Computed values

BaMgNF (P4/nmm) by r2SCAN -> lowest optical phonon at the zone centre (negative if imaginary) 44.68 cm⁻¹, mean electronic relative permittivity 4.249, long-wavelength refractive index (mean over directions) 2.061, birefringence (extraordinary less ordinary index) -0.064
LiNbO3-type zinc tin trioxide, +4.5% axial strain along [1-100] at fixed cross-section by PBEsol (remark: without LO-TO splitting) -> highest zone-center phonon frequency 625 cm-1
Ba2LaRuO6 (R-3), -1% uniaxial strain along [11-20] by r2SCAN (remark: not the ground state) -> lowest optical phonon at the zone centre (negative if imaginary) 49.58 cm⁻¹
Mg$_4$P$_2$O (I4/mmm) by HSE06 -> volume 15.4 Å³/atom
beta-trigermanium tetranitride, pressurized to 10 GPa by r2SCAN+D3(BJ)-ATM -> lowest optical phonon at the zone centre (negative if imaginary) 110.4 cm⁻¹, mean electronic relative permittivity 4.611, long-wavelength refractive index (mean over directions) 2.147, birefringence (extraordinary less ordinary index) 0.034; vs experiment: Ge3N4 (Fd-3m) at ambient pressure: refractive index = 2.4 (Brillouin scattering combined with laser ultrasonics)
RhPt$_3$Zn$_4$ (P4/mmm) by vdW-DF-C09 -> formation energy -0.56 eV/atom
Cs$_2$BaSn$_2$Te$_4$ (C2/m) by LDA -> hole mass (harmonic mean over directions) 0.567 m_e
LaPt2Mg2 (P4/mmm) by r2SCAN -> phonon-limited resistivity at 300 K 17.5 μΩ cm
Ge$_3$Ga$_3$Sb$_3$SeS$_2$ (P31m), [11-20] axis strained uniaxially by -2% by rVV10 (remark: without LO-TO splitting) -> highest zone-center phonon frequency 272 cm-1
Mg$_2$Zn$_2$S$_3$Se (Pm), [010] axis strained uniaxially by -1.6% by r2SCAN -> longest distance from Se to its first shell of neighbours 2.554 Å, mean transverse strain 0.490 %
MgZnCdSe$_2$Te (Cm) by GW (G₀W₀@PBEsol) -> theoretical band gap 1.56 eV
ordered K0.25Rb0.75MgBi (I4mm, tetragonal) by PET-MAD-S 1.6 (machine-learned potential) -> formation energy -0.63 eV/atom